1. TiTaTc₂ (space group Fm-3m, no. 225): DFT-r2SCAN total magnetic moment per atom 0.0 μB/atom
2. Y₄C₅ (space group Pbam, no. 55): r²SCAN+rVV10 total magnetic moment per atom 0.0 μB/atom
3. Ag14Te (space group P4/nmm): r²SCAN+rVV10 total magnetic moment per atom 0.0 μB/atom
4. SrCe₂O₄ (space group Cc, no. 9): DFT-r2SCAN (remark: the magnetic order is undecided) total magnetic moment per atom 0.3 μB/atom
5. SrMnO₄ (space group P2₁/c, no. 14): r²SCAN+U (remark: the magnetic order is undecided) total magnetic moment per atom 0.2 μB/atom
6. Li₃TaPd₃S₄ (space group P-43m, no. 215): DFT-r2SCAN total magnetic moment per atom 0.0 μB/atom
7. MgGa₂Se₄ (space group P2/m, no. 10): rev-vdW-DF2 total magnetic moment per atom 0.0 μB/atom
8. PrBr2Cl (space group P21/m): r²SCAN+rVV10 (remark: 4f moments left out) total magnetic moment per atom 0.0 μB/atom
9. Ba3Tb2O6 (space group P42/mnm): DFT-r2SCAN (remark: 4f moments left out) total magnetic moment per atom 0.0 μB/atom
10. Sr₂Si₅N₈ (space group Pmn2₁, no. 31): DFT-r2SCAN total magnetic moment per atom 0.0 μB/atom
11. Ca₄Ni₃V(P₂O₇)₄ (space group P1, no. 1): r²SCAN+U (remark: the magnetic order is undecided) total magnetic moment per atom 0.0 μB/atom
12. LaErPt₄ (space group F-43m, no. 216): DFT-PBEsol (remark: 4f moments left out) total magnetic moment per atom 0.0 μB/atom
13. SrPd₄B (space group P6/mmm, no. 191): DFT-r2SCAN total magnetic moment per atom 0.0 μB/atom
14. Zr3Tl2N2 (space group P-3m1): DFT-r2SCAN total magnetic moment per atom 0.0 μB/atom
15. Na4Rh2As4F (space group P4/mnc): r²SCAN+rVV10 total magnetic moment per atom 0.0 μB/atom
16. CsSe₃S₃ (space group P-1, no. 2): r²SCAN+rVV10 total magnetic moment per atom 0.0 μB/atom
17. Ta₃W (space group Immm, no. 71): DFT-r2SCAN total magnetic moment per atom 0.0 μB/atom
18. Pt6TiV3Te3Se9S8 (space group P3): DFT-r2SCAN (remark: the magnetic order is undecided) total magnetic moment per atom 0.1 μB/atom
19. PdThS₃ (space group Pnma, no. 62): r²SCAN+rVV10 total magnetic moment per atom 0.0 μB/atom
20. NaLi₂Al₃Sb₂Te₂Br₂ (space group Pmc2₁, no. 26): r²SCAN+rVV10 total magnetic moment per atom 0.0 μB/atom
21. B₆AsP₅ (space group P31m, no. 157): DFT-r2SCAN total magnetic moment per atom 0.0 μB/atom
22. CsThAgPo₃ (space group Cmcm, no. 63): r²SCAN+rVV10 total magnetic moment per atom 0.0 μB/atom
23. AgHg₂InSe₄ (space group Cm, no. 8): r²SCAN+rVV10 total magnetic moment per atom 0.0 μB/atom
24. Ir₂Pt₂Ga₃Ge₄ (space group R-3m, no. 166): DFT-r2SCAN total magnetic moment per atom 0.0 μB/atom
25. Zr₂Si₂TeSe (space group P4mm, no. 99): r²SCAN+rVV10 total magnetic moment per atom 0.0 μB/atom
26. L10 NiPt (space group P4/mmm, no. 123): DFT-r2SCAN total magnetic moment per atom 0.6 μB/atom; vs expt.: Ni0.5Pt0.5 (alloy, Fm-3m): saturation moment per atom = 0.22 μB (average moment per atom)
27. Bi16Se3 (space group R-3m): r²SCAN+D4 total magnetic moment per atom 0.0 μB/atom
28. Ga2BAs3 (space group P42/mnm): DFT-r2SCAN total magnetic moment per atom 0.0 μB/atom
29. Li₂HoYTe₄ (space group P2/m, no. 10): DFT-r2SCAN (remark: 4f moments left out) total magnetic moment per atom 0.0 μB/atom
30. Ir₃Pt₇Ge₂ (space group P3m1, no. 156): r²SCAN+rVV10 total magnetic moment per atom 0.0 μB/atom
31. BaSr2Sn2O7 (space group P42/mnm): DFT-r2SCAN total magnetic moment per atom 0.0 μB/atom
32. NaY11C6 (space group R-3m): DFT-r2SCAN (remark: the magnetic order is undecided) total magnetic moment per atom 0.0 μB/atom